Calculated properties

| compound | space group | system | functional | remark | result | experiment |
|---|---|---|---|---|---|---|
| Cu2MgSiTe4 | I-42m | - | r2SCAN+rVV10 | - | mass per unit volume 5.23 g/cm^3; formation energy with respect to competing phases 25 meV/atom; cohesion energy 3.43 eV per atom | - |
| Li2Ti5N6(0001) surface | R-3m | - | DFT-PBEsol | - | workfunction 2.58 eV | - |
| Mn2Co4AlSn(01-18) surface | R-3m | - | DFT-r2SCAN | - | workfunction 4.59 eV | - |
| KLiTlFeF6 | F-43m | - | r2SCAN, at 300 K with vibrations | - | V(300 K) from r2SCAN with phonon contributions 13.91 A^3/atom | - |
| RhO2 | P4_2/mnm | - | DFT-r2SCAN | the magnetic order is undecided | magnetization M 0.24 μ_B/atom | - |
| Li5Te4F | I-4 | - | r2SCAN+rVV10 | - | formation energy -1.18 eV per atom | - |
| Ni4(AsO4)(PO4)F2 | P2_1/c | - | r2SCAN+U | - | formation energy -1.80 eV per atom | - |
| Os4Al4Ge3 | P-4c2 | - | DFT-r2SCAN | - | cell volume per atom 14.7 A^3/atom | - |
| CaGd2ThAs4 | R-3m | - | r2SCAN+rVV10 | - | cell volume per atom 26.3 A^3/atom | - |
| NdTiTaO6 | P312 | - | r2SCANh | - | ε_s 29.7 | NdTiTaO6 (alloy, Pnma): static permittivity = 43.1 (95% dense, microwave post resonator) |
| YCuO2 | Pnnm | temperature: 300 | DFT-HSE06 | - | maximum directional lattice thermal conductivity κ_lat at T = 300 K (BTE with HSE06 force constants) 6.41 W/(m K); isotropic average of κ_l at 300 K in the absence of isotopic disorder (HSE06 Boltzmann transport calculation) 5.79 W/(m K); relative contribution of four-phonon processes to the scattering of heat-carrying modes at 300 K, from the Boltzmann transport equation with HSE06 10.7 %; Λ at κ_cum/κ_L = 0.5 (HSE06 phonon BTE, 300 K) 7.6 nm; HSE06 lattice thermal conductivity in the a direction at 300 K from the phonon BTE 4.92 W/(m K); κ_lat along the b axis at 300 K from the phonon Boltzmann equation in HSE06 5.93 W/(m K) | - |
| ordered Nb3Ga0.5Al0.5 | Pm-3 | - | DFT-r2SCAN | - | formation energy -0.23 eV per atom | - |
| RbMnHfF7 | Cmcm | - | r2SCAN+U | - | formation energy -3.61 eV per atom | - |
| MnCoNi2 | P4/mmm | - | DFT-r2SCAN | - | cell volume per atom 11.4 A^3/atom | - |
| NaCaTi3NbV2Co6Sb8 | Pm | - | DFT-r2SCAN | - | compression modulus 87 GPa | - |
| ordered GeTe0.75S0.25 | R-3m | - | r2SCAN+rVV10 | - | rigidity modulus 20 GPa; Young's modulus 49 GPa | - |
| MgZnAl2Sb2Te2 | P2_1 | - | G0W0 from r2SCAN, before the exciton | - | calculated fundamental gap from G0W0 without electron–hole interaction 2.58 eV | - |
| GeSbTe | P-3m1 | - | r2SCAN+rVV10 | - | formation energy -0.03 eV per atom | - |
| CdI2-type HfS2 | - | - | G0W0 with spin-orbit coupling | - | calculated electronic band gap 2.21 eV | band gap = 2.0 eV (1T layered) |
| γ-P3N5 | - | - | r2SCAN+rVV10 | - | calculated minimum vertical gap between the valence and conduction bands 3.25 eV | - |
| Ca3HgTi4O12 | P2_1/m | - | r2SCANh | - | cell volume per atom 11.1 A^3/atom | - |
| CuBe3GaO5 | P3m1 | - | DFT-r2SCAN | without LO-TO splitting | highest-frequency Γ mode without LO–TO splitting 1055 cm^-1 | - |
| CdZnTeS | P3m1 | - | DFT-HSE06 | - | magnetization M 0.00 μ_B/atom | - |
| Li2InGa2Ge2As | P3m1 | - | r2SCAN+rVV10 | - | cell volume per atom 20.0 A^3/atom | - |